DFT results

crystal, symmetry, system, theory, cell volume per atom [Å³/atom], expt.
Cd2SSe, No. 156, -, r2SCAN meta-GGA, 27.1, -
Ni3Sn-type lanthanum trialuminide, -, -, vdW-DF2, 23.7, -
Ag2Al2STe3, No. 5, at p = 1.5 GPa, DFT-LDA, 26.0, -
NaBiS2, R-3m, -, r2SCAN meta-GGA, 23.9, -
B8 aluminum phosphide, -, at p = 8 GPa, DFT (PBEsol), 14.9, -
AlMgPSe, No. 160, -, DFT-LDA, 22.5, -
Li3VO4 (lithium orthovanadate), No. 121, -, GAM, 11.1, Li3VO4 (Pmn21): volume 10.65 Å³/atom (diffraction)
Br4K2NaRb, No. 10, +1.5% isotropic strain within the (001) plane, r2SCAN+D3(BJ)-ATM, 34.9, -
AlGa3InN5, No. 160, +1.6% isotropic strain within the (0001) plane, HISS, 12.0, -
Hg5S2Te3, No. 160, -, PET-OMat-S (machine-learned potential), 32.9, -
BeS, P-3m1, -, PBEsol+D3(BJ), 14.6, -
GeMn2, No. 194, -1% isotropic strain within the (0001) plane, rev-vdW-DF2, 12.3, -
Br6CsIn2Y, No. 146, -, r2SCAN meta-GGA, 41.2, -
AlGaN3Sc, No. 156, -, OFR2, 9.7, -
InGaB2N4, Amm2, +2.4% uniaxial strain along [010], DFT (PBEsol), 9.3, -
CHfInSc2, No. 123, uniaxial strain ε = +0.5% along [110], DFT (PBEsol), 18.1, -
CoIrPt4, C2/m, -, SOGGA11, 14.5, -
AlAs5Ga2In2, No. 160, -, PET-OMat-S (machine-learned potential), 26.0, -
defect chalcopyrite cadmium thioaluminate, No. 82, -, DFT (PBEsol), 22.1, volume 22.82 Å³/atom (diffraction)
C16 NiZr2, -, -, vdW-DF3-opt2, 17.9, volume 18.47 Å³/atom (diffraction)
LiY4Zn, No. 123, -, r2SCAN meta-GGA, 27.3, -
Mo2NiRu, No. 123, -, DFT (PBEsol), 13.5, -
As3GaIn3Sb, No. 25, -, MACE-MPA-0 (machine-learned potential), 29.7, -
CaAl2O4 (monocalcium aluminate), No. 11, -, r2SCAN-L, 10.3, CaAl2O4 (P21/c): volume 12.73 Å³/atom (diffraction)